Computed values

formula, space group, case, experiment, theory, remark, result
SnPtSe4, C2/m, -, -, vdW-DF2, -, calculated E_g^dir 0.546 eV
ZrSeTe, P2_1/m, -, -, HSE06+D3(BJ), doubtful, calculated E_g^dir 0.539 eV
Ag5FCl4, I4/mmm, -, -, GFN1-xTB (tight binding), -, calculated E_g^dir 1.912 eV
InS, P63/mmc, at 4 GPa, "InS (orthorhombic, Pnnm) at ambient pressure: smallest direct gap = 2.58 eV (single crystal, 10 K, optical absorption)", HSE06+D3, -, calculated E_g^dir 1.900 eV; harmonic average of the effective mass of holes over crystal directions 0.352 m₀
Sc2H2FBr3, P3m1, -, -, M06-SX, -, calculated E_g^dir 4.547 eV
LaCdGeI, R-3m, constrained to the LaZnGeI lattice, -, HSE06+D3(BJ), -, calculated E_g^dir 1.188 eV
In5Ga3Se7S, P3m1, biaxially strained by +2.4% in the (0001) plane, -, HSE12s, -, calculated E_g^dir 0.958 eV
LaF3, P63/mmc, +2% uniaxial strain along [0001], unstrained LaF3 (P-3c1): band gap = 9.7 eV, r2SCAN meta-GGA, "doubtful: the pseudopotential, basis or grid may have caused an error", calculated E_g^dir 8.627 eV
Y2ScInN4, Cmmm, -, -, TPSS, -, calculated E_g^dir 0.856 eV
hafnium trisulfide, Cmcm, "ε_biax = +2% in the (010) plane, all other strains zero", "HfS3 (monoclinic ZrSe3-type, P21/m): smallest direct gap = 2.3 eV (nanostructure, UV-vis-NIR absorption)", DFT-LDA, -, calculated E_g^dir 0.872 eV
Zn2Hg2SSe3, R3m, on the lattice of Cd2Hg2SSe3, -, mBJ, -, calculated E_g^dir 0.676 eV
Sc6WO12, R-3, -, -, DSH, -, calculated E_g^dir 5.631 eV
strontium peroxide, Pnma, -, -, HSE06 hybrid DFT, -, calculated E_g^dir 4.750 eV
Ag2HgSiSe2Te2, Pm, -, -, M06-SX, -, calculated E_g^dir 0.713 eV
Al2SSe2, Cc, uniaxial strain ∥ [001]: -1%, -, DFT-LDA, -, calculated E_g^dir 2.587 eV
Ba2AuO2I, R-3m, -, -, HSE03, -, calculated E_g^dir 3.222 eV
C7H9N, Fdd2, pressurized to 1 GPa, -, r2SCAN+rVV10, -, calculated E_g^dir 4.310 eV
AgNCO, P2_1/m, -, -, TPSSh, -, calculated E_g^dir 4.097 eV
Pb7STe6, C2/m, biaxially strained by +1% in the (001) plane, -, sX-LDA, -, calculated E_g^dir 0.852 eV
Sn2Ge5Te7, R-3m, -, -, TASK, doubtful: the gap is so narrow that the bands may be crossed or inverted, calculated E_g^dir 0.038 eV
Si2GeO6, C2, -, -, HSEsol, -, calculated E_g^dir 6.795 eV
Hf2Zr2Se7Te, Pm, -, -, HSE06+D3(BJ), -, calculated E_g^dir 0.455 eV
Cu2HgSiSeTe3, Cm, -, -, HSE06 hybrid DFT, -, calculated E_g^dir 0.780 eV
SnGeBi4Te8, C2/m, -, -, SCAN, -, calculated E_g^dir 0.570 eV
AuAlS2, P42/m, -, -, HSE06 hybrid DFT, -, calculated E_g^dir 4.828 eV; arithmetic mean of the Voigt and Reuss shear moduli 5.96 GPa; Young's modulus E in the Hill approximation 14.38 GPa; elastic stiffness coefficient c11 13.78 GPa; elastic stiffness coefficient c12 -3.56 GPa; elastic stiffness coefficient c13 4.77 GPa
Cd2Be2SeTe3, P3m1, -, -, DFT-LDA, -, calculated E_g^dir 0.705 eV
Ca3Cu2Cd2P4, P-3m1, on the lattice of Ca3Cu2Zn2P4, -, HSE06 hybrid DFT, -, calculated E_g^dir 1.369 eV
weberite-type La3NbO7, Pnma, biaxially strained by +2.4% in the (100) plane, -, optPBE-vdW, -, calculated E_g^dir 3.153 eV
HfZr2TiO8, C222, -, -, GW (G0W0 from r2SCAN), -, calculated E_g^dir 4.940 eV
Cd2Mg4S5Se, P3m1, +4.5% shear strain between [11-20] and [0001], -, MS0, -, calculated E_g^dir 1.843 eV
α-cristobalite germania, -, uniaxial strain ∥ [110]: -2.4%, "unstrained GeO2 (rutile, P42/mnm): band gap = 4.6 eV", DFT-LDA, -, calculated E_g^dir 3.635 eV
Sn2TiS6, P-31m, -, -, HSEsol, -, calculated E_g^dir 1.093 eV